DFT results

half-Heusler NiYSb, under biaxial strain of +3.6% in the (001) plane by DFT-PBEsol → total energy per atom referenced to zero strain 34.68 meV per atom, mean biaxial stress (tension positive) 7.073 GPa
zinc selenide, +2% [001] uniaxial strain by DFT-PBEsol → lowest optical phonon frequency at Γ (imaginary shown as negative) 207.1 cm⁻¹, average lattice thermal conductivity at room temperature 18.99 W/(m·K), phonon thermal conductivity perpendicular to the c-axis at room temperature 18.71 W/(m·K), lattice thermal conductivity in the c direction at room temperature 19.55 W/(m·K), κ$_l$,avg (300 K, no isotope scattering) 19.97 W/(m·K); vs measured: unstrained ZnSe (F-43m): thermal conductivity = 18 W/(m K) (polycrystal, CVD), thermal conductivity = 19 W/(m K) (300 K)
beryllium (space group P6$_3$/mmc, hexagonal), at 2.5 gigapascals by DFT (LDA) → calculated VBM–CBM gap 0.00 eV; vs measured: Be (P63/mmc) at ambient pressure: band gap = 0 eV (a metal, no gap)
2H-tin disulfide by PBE+D3(BJ) → C$_{33}$ 31.01 GPa, C$_{44}$ 11.57 GPa, VRH Poisson's ratio 0.236; vs measured: C33 = 39 GPa (2H (also labelled 1T), trigonal berndtite, single crystal, 295 K, rho*v_L^2 from time-domain Brillouin scattering velocity)